First-principles data

MgZr2O5 (Cmcm) by LDA+U -> computed minimum direct band gap 4.313 eV
Cs3RbClI3 (R-3m), +2% biaxial strain in the (10-10) plane, other dimensions held by HSE06@PBE -> computed minimum direct band gap 4.630 eV
ordered CdTe$_{0.5}$Se$_{0.5}$ (Cm), +3% uniaxial strain along [010], other dimensions held by HSE06@PBE -> computed minimum direct band gap 1.068 eV
ordered In$_{0.5}$Al$_{1.5}$O$_{3}$ (R3), +2% biaxial strain in the (0001) plane by revTPSS -> computed minimum direct band gap 3.341 eV
ordered Ge$_{0.25}$Si$_{0.75}$O$_{2}$ (C2), -1% biaxial strain in the (001) plane by HSE06@PBE -> computed minimum direct band gap 6.606 eV
LuGa$_{2}$AlO$_{6}$ (Cm), -1.5% biaxial strain in the (001) plane by HSE06@PBE -> computed minimum direct band gap 5.038 eV
SnSi5 (Imm2), -2% biaxial strain in the (001) plane by mBJ -> computed minimum direct band gap 1.038 eV
CuBiBr$_{2}$I$_{2}$ (P2/m), at 1.5 GPa by PBE+D3(BJ) -> computed minimum direct band gap 0.399 eV
TiSi2O6 (C2) by r2SCAN0 -> computed minimum direct band gap 7.329 eV
Al2PAs (P3m1), +1% biaxial strain in the (0001) plane by GLLB-SC -> computed minimum direct band gap 3.139 eV
CuAlAsBr (I212121), +1.6% biaxial strain in the (001) plane by PBE+D3(BJ) -> computed minimum direct band gap 1.087 eV
MgCd$_{3}$Zn$_{4}$O$_{8}$ (P3m1) by PBEsol -> computed minimum direct band gap 0.320 eV
HgGeSe$_{2}$ (Pmn2$_{1}$), -1.2% biaxial strain in the (001) plane by PBEsol (remark: doubtful: the gap is so narrow that the bands may be crossed or inverted) -> computed minimum direct band gap 0.502 eV
HfPtS$_{4}$ (P2/m), +1.6% biaxial strain in the (001) plane, other dimensions held by GW (G0W0@LDA) -> computed minimum direct band gap 1.573 eV
AlBNAs (P-6m2) by HSE06 -> computed minimum direct band gap 1.285 eV
rock-salt strontium telluride, +1.6% biaxial strain in the (001) plane by r2SCAN -> computed minimum direct band gap 2.907 eV [lab value: unstrained SrTe (Fm-3m): smallest direct gap 3.6 eV (optical spectroscopy)]
CsInO$_{2}$ (P6$_{3}$/mmc) by WC -> computed minimum direct band gap 2.101 eV
ScLuAl$_{2}$O$_{6}$ (P2$_{1}$/c) by HSE06 -> computed minimum direct band gap 4.778 eV
Mg$_{2}$Cd$_{2}$SeTe$_{3}$ (Cm), +1.6% uniaxial strain along [001], other dimensions held by LAK -> computed minimum direct band gap 1.880 eV
ScAl3C3 (P63/mmc) by HSE06 -> computed minimum direct band gap 2.372 eV
ScInGa$_{2}$O$_{6}$ (R3), +2% biaxial strain in the (0001) plane by PBE -> computed minimum direct band gap 2.345 eV
cubic CsSnBr3 (Pm-3m), +2.4% biaxial strain in the (001) plane by GW (G0W0@PBE) -> computed minimum direct band gap 1.110 eV
ordered Hf$_{0.5}$Ti$_{0.5}$O$_{2}$ (P-4m2), on the lattice of HfZrO4 by r2SCAN -> computed minimum direct band gap 2.645 eV
moissanite-6H (silicon carbide), +1% biaxial strain in the (0001) plane by HSE06@PBE -> computed minimum direct band gap 4.183 eV [lab value: unstrained SiC (3C, F-43m): smallest direct gap 6.0 eV (298 K)]